DFT results

* Ba1 O4 Sr1 Ti1 (I4mm, no. 107): revPBE calculated band gap 1.98 eV
* Cu3 Mo1 Ti2 (P3m1, no. 156), at a pressure of 15 GPa: PBEsol a-axis lattice constant 2.587 Å, length of lattice vector c 13.14 Å, volumetric mass density 8.331 g cm⁻³, mean nearest-neighbor separation 2.552 Å
* zinc-blende InN: PET-OMat-S (machine-learned potential) Voigt–Reuss–Hill shear modulus 55.32 GPa, polycrystalline Young's modulus (Hill) 143.8 GPa, energy difference ΔE with respect to the wurtzite phase 5.49 meV/atom, ν_VRH 0.300, hardness (Vickers, empirical estimate) 8.354 GPa, longitudinal acoustic velocity (polycrystalline average) 5.400 km s⁻¹ [observed: InN (P63mc): nanoindentation hardness = 8.8 GPa (295 K, nanoindentation on the basal faces)]
* S5 Se3 Zr4, free-standing 2D crystal, in-plane strain: +0.8%, biaxial: PBEsol ionisation energy 5.99 eV
* FeCoPdRh (Pmmm): vdW-DF-cx cell volume per atom 12.8 Å3/atom
* Al4 Mg1 O8 Zn1 (F-43m, no. 216), +2.25% biaxial (001) strain at constant perpendicular cell length: PBE mean nearest-neighbor separation 1.952 Å, minimum first-shell coordination distance d_min of O 1.941 Å, distance from oxygen to the furthest atom in its first coordination sphere 2.008 Å
* In1 Te1, free-standing 2D crystal, in the unit cell of InSe: PBEsol electron affinity (EA) 3.83 eV
* Mo1 Si4 V1 (F222, no. 22): PBEsol formation energy per atom -0.54 eV/atom
* S2 Sn1 (I-42d, no. 122): HSE06@PBE calculated band gap 2.58 eV [observed: S2 Sn1 (CdI2 type, P-3m1): band gap = 2.22 eV (single crystal, 300 K, indirect, allowed transitions, optical absorption)]
* rutile GeO2 (P42/mnm, no. 136): LDA volumetric mass density 6.295 g cm⁻³, mean nearest-neighbor separation 1.875 Å, a-axis lattice constant 4.384 Å, length of lattice vector c 2.872 Å, minimum Ge–neighbor distance d_min 1.875 Å [observed: density = 6.239 g/cm³ (α, tetragonal, 293 K), a = 4.396 Å (298 K, X-ray powder diffraction)]
* AgAu2N (P4/mmm), +1% biaxial strain in the (001) plane, other dimensions held: PBEsol (remark: without LO-TO splitting) maximum zone-center phonon frequency (no LO-TO splitting) 474 cm-1
* Ge1 Sb1 Sc1 Se5 Sn1 (P3m1, no. 156), +2% isotropic strain within the (0001) plane: r2SCAN0 calculated band gap 1.62 eV
* H2 O4 Se1 (P212121, no. 19), uniaxial strain ∥ [010]: +1%: r2SCAN+D3(BJ) (remark: doubtful) orientationally averaged effective hole mass (harmonic average) 4.422 m0
* BiCl (C2/m): r2SCAN+D4 effective mass of electrons 0.22 m0
* KMnBi (P4/nmm): LDA magnetic moment 0.00 Bohr magnetons per atom
* MoN (P63/mmc), on the lattice of NbN: PBE density of electronic states g(E) within roughly 0.2 eV on either side of the Fermi level 0.919 states/eV per atom, mean magnitude of the group velocity on the Fermi surface 3.348 10⁵ m/s, Voigt–Reuss–Hill shear modulus 81.13 GPa, polycrystalline Young's modulus (Hill) 220.5 GPa, elastic stiffness c11 409.7 GPa, elastic stiffness c12 205.3 GPa [observed: unstrained MoN (P63mc): shear modulus = 190 GPa (ultrasonic sound velocities)]